Computed values

- α-germanium selenide: GW (G₀W₀@PBEsol) calculated VBM–CBM gap 0.98 eV [observed: band gap 1.0 eV (single crystal, optical absorption)]
- α-PbO2-type titanium dioxide, +0.75% equibiaxial strain in (100): Buckingham (force field) atomic volume 10.1 Å3/atom [observed: unstrained TiO2 (P42/mnm): volume 10.41 Å³/atom (diffraction)]
- KLiBi2O6 [R32], on the lattice of KLiNb2O6: SevenNet-l3i5 (machine-learned potential) min. optical phonon freq. at Γ (imag. as negative) -200.4 cm⁻¹
- Cd₂SnGeO₆ [R3]: MACE-MPA-0 (machine-learned potential) min. optical phonon freq. at Γ (imag. as negative) 97.15 cm⁻¹
- KNaH₂Te₂ [Pm]: DFT-PBE unit cell dimension a 4.668 Å, cell length b 5.420 Å, unit-cell parameter c 7.023 Å, mass per unit volume 3.043 g/cm3, mean NN distance 2.159 Å, conventional unit cell angle β 101.3 degrees
- zirconium ditelluride, 2D form, cell parameters taken from TiTe₂: DFT (LDA) (remark: without LO-TO splitting) ω_max(Γ) 234 cm⁻¹
- NiClI [R3m], at 1 GPa: DFT (LDA) calculated VBM–CBM gap 0.00 eV
- CoAgSi₂ [Pmn2₁], at a pressure of 1.5 GPa: DFT-PBEsol DOS near EF (about ±0.2 eV) 0.395 states/eV per atom
- IGZO [R3m], uniaxial strain ∥ [11-20]: +1%: AM05 atomic volume 11.9 Å3/atom
- Ba2TiRuO6 [P4/mmm]: DFT-PBEsol (remark: doubtful) magnetization M 0.05 μ_B/atom
- TaNbC₂ [P-6m2]: MACE-MPA-0 (machine-learned potential) atomic volume 13.1 Å3/atom
- Ag₂TaNbO₆ [R-3]: DFT (LDA) formation energy -2.24 eV per atom
- Mg₂ZnO₃ [P-3m1], uniaxial strain ∥ [0001]: -2%: DFT-PBEsol calculated VBM–CBM gap 3.16 eV
- Ag₂InSb [Pmma]: DFT-PBEsol DOS near EF (about ±0.2 eV) 0.383 states/eV per atom
- hexagonal close-packed technetium: DFT-PBEsol DOS near EF (about ±0.2 eV) 0.967 states/eV per atom, mean Fermi speed 5.172 10⁵ m/s, melting temperature 2471 K [observed: melting point 2200 °C]
- strontium diazenide [I4/mmm]: DFT-PBE (remark: without LO-TO splitting) ω_max(Γ) 1536 cm⁻¹